Calculated properties

Compound; Symmetry; Method; Average volume per atom [Å³ per atom]; measured
InAl₃P₄; Pmc2₁; DFT-r2SCAN; 21.7; -
Ti₆Ga₂Ge₄C₃; C2/c; DFT-r2SCAN; 14.6; -
Ti₅Sn₃F₃₀; P1; r2SCAN+U+rVV10; 16.0; -
CsKAgNbS₄; C2/c; DFT-r2SCAN; 30.5; -
sodium metagallate; Pnma; r2SCAN+rVV10; 12.2; NaGaO2 (Pna21): volume 13.12 Å³/atom (diffraction)
InSb₃Se₆; P2₁/m; r2SCAN+rVV10; 27.6; -
HgCdBe₃Se₅; C222₁; DFT-r2SCAN; 21.3; -
Y3AgSiSe7; R3; r2SCAN+rVV10; 26.4; -